Simulation summary

TaBiPb2O6 in Pmm2 was studied in vdW-DF-cx, where its cell volume per atom equals 16.9 Å³ per atom. CuCdPdEu in F-43m was studied in GGA-PBEsol (remark: doubtful), where its electronic density of states near the Fermi level (within about 0.2 eV) equals 1.263 states/eV per atom and its spin polarization near the Fermi level equals 70.28 %. Within r²SCAN, TiSi3O8 in P-3m1 (P3m1 order with 20% unlike pairs) (remark: doubtful: it includes the strain energy of another functional's geometry) is found to have an E_rel (reference: P3m1 ordering, 50% unlike pairs) of 14.93 meV/atom. InCuF4 in Cmmm was studied in GGA-PBEsol, where its cell volume per atom equals 13.7 Å³ per atom. Zr2Si4CGe5 in P3m1 was studied in GGA-PBEsol, where its cell volume per atom equals 19.3 Å³ per atom. Experimentally, unstrained W (Im-3m) has a volume of 15.85 Å³/atom (diffraction). W in Im-3m (-1% biaxial strain in the (001) plane) was studied in PET-OMat-S (machine-learned potential), where its cell volume per atom equals 16.0 Å³ per atom. SnAgLi2 in Fm-3m was studied in GGA-PBE, where its electronic density of states near the Fermi level (within about 0.2 eV) equals 0.301 states/eV per atom, its average vF equals 10.41 10⁵ m/s, its isotropically averaged Drude plasma energy equals 7.019 eV and its orientationally averaged ρλ figure of merit equals 10.44 10⁻¹⁶ Ω m². ScB2N3 in Fmm2 was studied in r²SCAN+rVV10, where its cell volume per atom equals 9.9 Å³ per atom. When GaN (F-43m) is measured, the band gap is 3.3 eV (zincblende, 0 K, direct). β-GaN was studied in GW (G0W0@PBE), where its calculated minimum direct band gap equals 2.426 eV. TaAlO4 in Cmc21 (+6.75% shear strain between [001] and [010]) was studied in PET-OMat-S (machine-learned potential), where its E(ε) − E(0) equals 16.78 meV/atom and its tangential stress equals 6.434 GPa. CaCsI2Br in Pmmm was studied in RPBE, where its cell volume per atom equals 48.2 Å³ per atom. AlGa3N4 in Pm (-1% biaxial strain in the (001) plane) was studied in GGA-PBEsol, where its cell volume per atom equals 11.0 Å³ per atom. TiZrHf2O8 in Pm (-3.6% uniaxial strain along [001], other dimensions held) was studied in GGA-PBEsol, where its calculated band-gap energy equals 3.02 eV. Experiment gives unstrained FeBiO3 (R3c) an ordered moment of 3.8 μB (for Fe, approximate). FeBiO3 in P4mm (+4.5% biaxial strain in the (001) plane) was studied in DFT-LDA, where its largest local magnetic moment (spin contribution) equals 3.872 Bohr magnetons. Within MACE-MPA-0 (machine-learned potential), CaPd5Se in P4/mmm (remark: without LO-TO splitting) is found to have a highest phonon wavenumber at q = 0 (without LO–TO splitting) of 200 1/cm. Within GGA-PBE, NbTaO4 in Cmmm is found to have an electronic density of states near the Fermi level (within about 0.2 eV) of 0.486 states/eV per atom. Within revTPSS, Hf2LuCsO6 in Amm2 (at 1.5 GPa) is found to have a conduction-band effective mass of 1.01 m_e. AgNaB2C2 in P-3m1 was studied in GGA-PBEsol, where its ΔEf equals 0.20 eV atom⁻¹. Within LDA (VWN), MgAl2SiO6 in P-3m1 (-3% biaxial strain in the (0001) plane) is found to have a conduction-band effective mass of 0.48 m_e. Within DFT-LDA, Ru3OsB8 in Amm2 is found to have a cell volume per atom of 8.7 Å³ per atom. Experiment gives unstrained Al2EuSi2 (P-3m1) a saturation moment per atom of 1.4 μB (single crystal, in a saturating field, 2 K, SQUID magnetisation). Al2EuSi2 in P-3m1 (+1% uniaxial strain along [0001]) was studied in GGA-PBE, where its net magnetic moment μ equals 1.38 Bohr magnetons per atom. Measurements on MoSSe (P3m1) find an optical gap of 1.68 eV (film, 1 layer, photoluminescence). Within HSE, MoSSe in P-6m2 (-1.5% biaxial strain in the (0001) plane) is found to have a calculated band-gap energy of 1.32 eV. Experimentally, AlSb (F-43m) has a bulk modulus of 59.3 GPa (single crystal, 300 K). Within WC, wurtzite AlSb is found to have a bulk elastic modulus of 55 GPa. Within PET-OMat-S (machine-learned potential), Ta3Hf2N5 in R-3m is found to have a C44 of 165.5 GPa, a ν (Hill average) of 0.364, a vL (polycrystal) of 5.258 km s⁻¹, a transverse elastic wave velocity in the polycrystal of 2.428 km s⁻¹ and a Debye temperature from elastic constants of 364.9 K. ZrHfCo4Si4 in C2/m (-2.4% biaxial strain in the (001) plane) was studied in GGA-PBEsol, where its lattice parameter a equals 10.02 Å, its length of lattice vector b equals 3.616 Å, its lattice constant c equals 7.521 Å, its mass per unit volume equals 8.034 g cm⁻³, its average nearest-neighbor distance equals 2.316 Å and its shortest Hf nearest-neighbour distance equals 2.821 Å. Within HSE06@PBE, a sheet of Zr3Cl4F2 (+0.75% uniaxial strain in its plane, at right angles to a shortest lattice vector) is found to have an ionization energy of 4.15 eV. As measured, unstrained WMoS4 (alloy, P63/mmc) has a band gap of 1.4 eV (photoluminescence at ambient conditions). WMoS4 in P-6m2 (-0.8% biaxial strain in the (0001) plane) was studied in rev-vdW-DF2, where its calculated band-gap energy equals 0.91 eV. Co3O4 in Fd-3m was studied in DFT-LDA (remark: doubtful: the run may have ended in a false, metastable or unconverged electronic or spin state), where its net magnetic moment μ equals 0.42 Bohr magnetons per atom. CeSb in Fm-3m (-1% biaxial strain in the (001) plane) was studied in DFT-LDA (remark: doubtful), where its electronic density of states near the Fermi level (within about 0.2 eV) equals 3.385 states/eV per atom and its spin polarization near the Fermi level equals 94.97 %. Within r²SCAN, a sheet of In2Te3 is found to have an electronic density of states near the Fermi level (within about 0.2 eV) of 0.280 states/eV per atom. SnGe9Si6 in P3m1 (-0.5% uniaxial strain along [0001]) was studied in GGA-PBE, where its lattice parameter a equals 4.027 Å, its lattice constant c equals 26.31 Å, its mass per unit volume equals 4.228 g cm⁻³, its average nearest-neighbor distance equals 2.445 Å, its shortest Ge nearest-neighbour distance equals 2.398 Å and its maximum first-shell Ge–neighbour separation r_max equals 2.567 Å. Experiment gives Pd (Fm-3m) a volume of 14.75 Å³/atom (diffraction). Pd in Im-3m was studied in GGA-PBEsol, where its cell volume per atom equals 14.7 Å³ per atom.